{"formula": "Sr2TiN2Br2", "sg": "I4/mmm, #139", "case": "at a pressure of 10 GPa", "xc": "DFT (LDA)", "remark": "doubtful: the gap is so narrow that the bands may be crossed or inverted", "calculated smallest direct gap [eV]": 0.318}
{"formula": "MgCd2O3", "sg": "P-3m1, #164", "case": "-2% equibiaxial strain in (0001)", "xc": "DFT-PBE", "calculated smallest direct gap [eV]": 0.573}
{"formula": "K2SrH2Br2", "sg": "P4/mmm, #123", "xc": "HSE06@PBE", "calculated smallest direct gap [eV]": 4.037}
{"formula": "cubic hafnium oxide", "xc": "DFT-PBEsol", "calculated smallest direct gap [eV]": 3.692, "lab value": "HfO2 (monoclinic, P21/c): smallest direct gap = 5.61 eV (powder, 300 K, diffuse reflectance)"}
{"formula": "GeSi2N4", "sg": "R3m, #160", "case": "+1.2% uniaxial strain parallel to [1-100]", "xc": "HSE06@PBE", "calculated smallest direct gap [eV]": 3.718}
{"formula": "H4CaMgO4", "sg": "C2/m", "xc": "HSE06@PBE", "calculated smallest direct gap [eV]": 5.914}
{"formula": "Mg2GaAl3O8", "sg": "Cm, #8", "case": "-0.75% uniaxial strain parallel to [010]", "xc": "PBE0@PBE", "calculated smallest direct gap [eV]": 5.864}
{"formula": "Li2TaNbO6", "sg": "R3, #146", "case": "+1% equibiaxial strain in (0001)", "xc": "DFT-PBEsol", "calculated smallest direct gap [eV]": 3.493}
{"formula": "InSbNi2O6", "sg": "R3", "xc": "HSEsol", "calculated smallest direct gap [eV]": 2.560, "largest spin moment on one atom [μB]": 1.678, "lab value": "ordered moment = 1.89 μB (trigonal corundum-related Ni3TeO6 type, for Ni, 1.7 K, neutron powder diffraction)"}
{"formula": "HfWO5", "sg": "Pmc21, #26", "case": "keeping the TiWO5 lattice", "xc": "HSEsol", "calculated smallest direct gap [eV]": 4.397}
{"formula": "ScBa2NbO6", "sg": "P4/mmm, #123", "case": "+4.5% biaxial strain in (001), no Poisson relaxation", "xc": "B3LYP+D3(BJ)-ATM", "calculated smallest direct gap [eV]": 2.328}
{"formula": "LuZn3PAs2", "sg": "P-6m2", "case": "+1% uniaxial strain along [0001]", "xc": "PBE0@PBE", "calculated smallest direct gap [eV]": 2.389}
{"formula": "CdZn3Te4", "sg": "P-43m, #215", "xc": "HSE06@PBE", "calculated smallest direct gap [eV]": 1.909}
{"formula": "Na2As2SnS6", "sg": "P-3, #147", "xc": "DFT-PBE", "calculated smallest direct gap [eV]": 1.562}
{"formula": "silver tantalate", "sg": "Pm-3m, #221", "case": "-2% equibiaxial strain in (001)", "xc": "DFT (LDA)", "calculated smallest direct gap [eV]": 1.938}
{"formula": "SnSiGe2", "sg": "Cm, #8", "case": "+2% equibiaxial strain in (001)", "xc": "DFT-PBE", "remark": "doubtful: the gap is so narrow that the bands may be crossed or inverted", "calculated smallest direct gap [eV]": 0.048}
{"formula": "SnSiS2Se2", "sg": "C2, #5", "xc": "HSE06@PBE", "calculated smallest direct gap [eV]": 2.633}
{"formula": "SnF4", "sg": "I4/mmm", "case": "+0.8% biaxial strain in the (001) plane", "xc": "DFT-PBEsol", "calculated smallest direct gap [eV]": 3.407}
{"formula": "Ge3Si", "sg": "Pmn21, #31", "case": "-0.75% uniaxial strain parallel to [001]", "xc": "DFT-PBE", "remark": "doubtful: the gap is so narrow that the bands may be crossed or inverted", "calculated smallest direct gap [eV]": 0.148}
{"formula": "HfZrTiSiO8", "sg": "P2", "xc": "hybrid DFT (HSE06)", "calculated smallest direct gap [eV]": 4.269}
{"formula": "Sn5Si7", "sg": "P3m1, #156", "xc": "hybrid DFT (HSE06)", "calculated smallest direct gap [eV]": 0.354}
{"formula": "AlBN2", "sg": "P3m1, #156", "case": "-4.5% equibiaxial strain in (0001)", "xc": "GW (G₀W₀@PBEsol)", "calculated smallest direct gap [eV]": 5.847}
{"formula": "Mg2SnSe6Te", "case": "two-dimensional crystal", "xc": "PW91", "calculated smallest direct gap [eV]": 0.848}
{"formula": "cubic perovskite lanthanum aluminate", "case": "-1.5% uniaxial strain parallel to [111]", "xc": "LDA (VWN)", "calculated smallest direct gap [eV]": 3.449, "lab value": "unstrained LaAlO3 (R-3c): band gap = 5.6 eV (single crystal, optical measurement)"}